Calculations on strontium monotelluride (#225) (on the lattice of BaTe) with PBEsol0 yield a theoretical energy band gap of 3.4 eV. Experimentally, unstrained SrTe (Fm-3m) has a smallest direct gap of 3.6 eV (optical spectroscopy).
With LDA, we obtain for α-CsCl (Pm-3m) (at 6 GPa) a volume of 27 A^3/atom. Experiment gives CsCl (Pm-3m) at ambient pressure a volume of 34.84 Å³/atom (diffraction).
With PBEsol, we obtain for rock-salt strontium monosulfide (remark: without LO-TO splitting) a top zone-centre optical mode of 185 cm-1. In the lab, it shows a zone-centre TO phonon of 185 cm⁻¹.
Calculations on zinc-blende indium monophosphide (#216) (-2.4% uniaxial strain along [110]) with PBE yield a theoretical E$_{g}$^dir of 0.375 eV. Experimentally, unstrained InP (cubic (-43m), F-43m) has a band gap of 1.35 eV.